TiZrC in Pmmn; r2SCAN; calculated band gap: 0.0 eV
Cu₃KS₂ in C2/m, on the r2SCAN structure; G0W0 from PBE; calculated band gap: 1.4 eV [experiment: band gap 1.46 eV (powder, UV-vis absorption)]
paraguanajuatite (Bi₂Se₃); PBE0; calculated band gap: 1.8 eV [experiment: band gap 0.27 eV (tetradymite, 298 K)]
Fe₂Tl₃Cl₈ in P1̄; HSE06; calculated band gap: 0.5 eV
double perovskite NbLuCa₂O₆; GW (G0W0 from r²SCAN); calculated band gap: 5.5 eV
n = 2 Ruddlesden–Popper Ti₂Sr₃O₇, on the r2SCAN structure; G0W0 from HSE06; calculated band gap: 4.0 eV [experiment: band gap 3.2 eV (layered perovskite)]
RhSiTe in P2₁/c; GW (G0W0 from r²SCAN); calculated band gap: 0.9 eV
SnZnCu₂Se₄ in I4̄2m, on the HSE06 structure; G0W0 from HSE06; calculated band gap: 1.0 eV [experiment: SnZnCu2Se4 (tetragonal, I-4): band gap 1.0 eV]
Cu₂CaO₄ in I4₁/a; GW (G0W0 from r²SCAN); calculated band gap: 1.7 eV
YCuS2 in P212121; GW (G0W0 from r²SCAN); calculated band gap: 2.2 eV
jeppeite (Ti₆K₂O₁₃) in C2/m, on the r2SCAN structure; evGW0; calculated band gap: 5.0 eV [experiment: band gap 3.5 eV (powder)]
CrZnF₆ in R3̄; GW (G0W0 from r²SCAN); calculated band gap: 2.9 eV
PuCa₂KBr₈ in P2/m; HSE06; calculated band gap: 3.4 eV
Cr₃Zn₂MgO₈ in R3̄m; HSE06; calculated band gap: 0.4 eV
potassium electro-sodalite (Al₃K₄Si₃O₁₂); r2SCAN; calculated band gap: 0.7 eV
Cu₂SrO₂ in I4₁/amd, on the r2SCAN structure; G0W0 from HSE06; calculated band gap: 3.8 eV [experiment: band gap 3.3 eV (tetragonal, direct)]
Ag2SnSeS2 in Cmc21; GW (G0W0 from r²SCAN); calculated band gap: 1.2 eV
SnZnCu₂Se₃S in Cm; GW (G0W0 from HSE06); calculated band gap: 1.0 eV [experiment: Cu2ZnSn(S0.25Se0.75)4 (alloy, kesterite, I-4): optical gap 1.1 eV (film, solar cell absorber, S/(S+Se) ratio by EDS, external quantum efficiency)]
Fe₀.₅Cr₁.₅O₃ in R3̄c, disordered solid solution; HSE06; calculated band gap: 3.2 eV
BaV₂O₈Se in Pnma, on the r2SCAN structure; G0W0 from r²SCAN, plus r²SCAN's shift by spin-orbit coupling; calculated band gap: 3.5 eV [experiment: band gap 2.13 eV (powder, UV-vis diffuse reflectance)]
CoAg₂Ba₂O₂Se₂ in I4/mmm; HSE06; calculated band gap: 1.9 eV [experiment: band gap 1.49 eV (optical)]
PdRb₂C₂ in P3̄m1; GW (G0W0 from r²SCAN); calculated band gap: 2.9 eV [experiment: optical gap 2.77 eV (at the absorption edge's inflection point, at an unstated temperature, by diffuse reflectance, on a powder)]
Cu3AsO4 in P-43m; GW (G0W0 from HSE06); calculated band gap: 1.1 eV
LaOBr in P4/nmm, on the r2SCAN structure; G0W0 from r²SCAN; calculated band gap: 6.2 eV [experiment: optical gap 5.35 eV (powder, diffuse reflectance edge)]
Sn₂Ba₆P in P2₁/c; HSE06; calculated band gap: 0.7 eV
CuBiOSe in P4/nmm, on the r2SCAN structure; G0W0 from HSE06; calculated band gap: 1.3 eV [experiment: band gap 0.8 eV (ZrSiCuAs type, approximate)]
macedonite (TiPbO₃), on the r2SCAN structure; G0W0 from r²SCAN; calculated band gap: 3.4 eV
La₂Ca₂N₃ in C2/m; r2SCAN; calculated band gap: 0.4 eV
Ba₂MnCmO₆ in Fm3̄m; HSE06; calculated band gap: 0.2 eV
Cd₄MgO₅ in I4̄; GW (G0W0 from r²SCAN); calculated band gap: 1.8 eV
Np₃GaNa₃S₈ in R3̄m; HSE06; calculated band gap: 0.1 eV
Ag₂GeS₃ in Cmc2₁; GW (G0W0 from r²SCAN); calculated band gap: 1.9 eV [experiment: optical gap 2.04 eV (extrapolated as for an indirect gap, at an unstated temperature, by diffuse reflectance, on a polycrystalline sample)]